Calculated properties

Q: What does PBEsol give for monoclinic ZrO2 in P21/c?
A: The lowest zone-centre optic mode frequency (negative when imaginary) is 106.2 cm-1.

Q: What does rigid-ion Morse (force field) give for Zr$_3$GeO$_8$ in #38 (remark: without LO-TO splitting)?
A: The highest-frequency Γ mode without LO–TO splitting is 900 cm-1.

Experimentally, unstrained ZnTe (P63mc) has a volume of 27.59 Å³/atom (diffraction).
Q: What does PBE+D3(BJ) give for wurtzite ZnTe in P63mc (+3% biaxial strain in the (0001) plane)?
A: The volume is 29.4 A^3/atom.

Q: What does LDA give for Sc3AlN4 in C2/m (-2.4% biaxial strain in the (001) plane, other dimensions held)?
A: The elastic strain energy is 22.65 meV per atom and the mean in-plane stress (negative in compression) is -15.70 GPa.

Q: What does PBE give for GaInSb2 in C2/m?
A: The volume is 26.1 A^3/atom.

Task: estimate the PBEsol result for Mg$_2$AgLi intermetallic in #225 (at 8 GPa).
Answer: a-axis lattice constant 6.335 angstrom, mass density 4.269 g cm⁻³, mean NN distance 2.743 angstrom and mean distance d$_{avg}$ of the 8 nearest atoms from the Li site 2.743 angstrom

Task: estimate the optB88-vdW result for V$_2$Re$_2$S$_7$Se in #6.
Answer: N(E) within ~0.4 eV of E$_F$ 0.547 states/eV per atom

Q: What does PBEsol give for TaW$_2$Mo intermetallic in #10 (ε$_{biax}$ = +1.5% in the (001) plane)?
A: The maximum distance from Mo to its first-shell neighbors is 2.798 angstrom and the out-of-plane strain ε$_⊥$ for the (001) orientation is -1.253 %.

Task: estimate the r2SCAN result for Ga$_2$NBr in #187 (remark: doubtful: it includes the strain energy of another functional's geometry).
Answer: formation energy -0.23 eV atom⁻¹

Experimentally, GaInP2 (alloy, F-43m) has a band gap of 1.9 eV (295 K).
Q: What does HSE06@PBE give for CuAu-ordered GaInP$_2$?
A: The calculated energy band gap is 1.48 eV.

Task: estimate the r2SCAN result for the zirconium titanium niobium silicide ZrTi$_2$NbSi$_8$ in #25.
Answer: N(E) within ~0.4 eV of E$_F$ 0.327 states/eV per atom

In the lab, Fe3Si (Fm-3m) shows a saturation moment per atom of 1.27 μB (D0_3, 6.5 K, bulk, prepared at 800 C).
Task: estimate the PBEsol result for Fe3Si in Fm-3m.
Answer: magnetic moment per atom 1.21 μB per atom

Task: estimate the r2SCAN result for Sc$_5$BN$_6$ in #156.
Answer: conduction-band effective mass 0.35 m_0

Q: What does PET-MAD-S 1.6 (machine-learned potential) give for Li2ScTa in Pmm2 (+0.75% uniaxial strain along [100])?
A: The volume is 18.9 A^3/atom.

In experiments on GaSb (F-43m), a = 6.095 Å (sphalerite, 298 K) and the density is 5.619 g/cm³ (sphalerite).
Task: estimate the LDA result for the gallium antimonide GaSb.
Answer: a-axis lattice constant 6.056 angstrom, mass density 5.726 g cm⁻³, mean NN distance 2.622 angstrom, minimum first-shell coordination distance d$_{min}$ of Sb 2.622 angstrom and maximum distance from Sb to its first-shell neighbors 2.622 angstrom

Q: What does PET-OMat-S (machine-learned potential) give for Ag5NiSn2 in Pm (+3.6% biaxial strain in the (100) plane)?
A: The volume is 19.1 A^3/atom.